DFT results

DFT (PBE) predicts that La16Fe4Al9 (Amm2) has a lattice parameter a of 10.87 angstrom, a cell parameter along the b axis of 15.66 angstrom and a unit-cell edge length c of 9.048 angstrom. MACE-MPA-0 (machine-learned potential) predicts that GaAlNSb (Pmm2) (remark: doubtful: it relaxed to a cell whose proportions differ from the given one's by over 8%) has a V/N of 18 Å³/atom. DFT (PBEsol) predicts that HfFeCoNi (P4mm) (remark: doubtful) has a unit-cell edge length c of 5.347 angstrom. EAM (force field) gives Ag (C2/m) a V/N of 17 Å³/atom. In experiments on Ag (Fm-3m), the volume is 17.06 Å³/atom (diffraction). DFT (PBEsol) gives Ba2S3 (I41md) a V/N of 28 Å³/atom. WC gives Ta2AlCN2 (Pm) (remark: doubtful: it includes the strain energy of another functional's geometry) a formation energy from the elements of -0.7 eV/atom. rev-vdW-DF2 gives AuO2F6 (P-1) (3 GPa) (remark: doubtful: the average over energy may be far from the value at the Fermi level itself, and can even change the other way) a D(E) averaged from about 0.2 eV below to about 0.2 eV above EF of 0.900 states/eV per atom. DFT (PBE) gives MnFePtNi9 (Amm2) a magnetic moment of 1.0 μ_B/atom.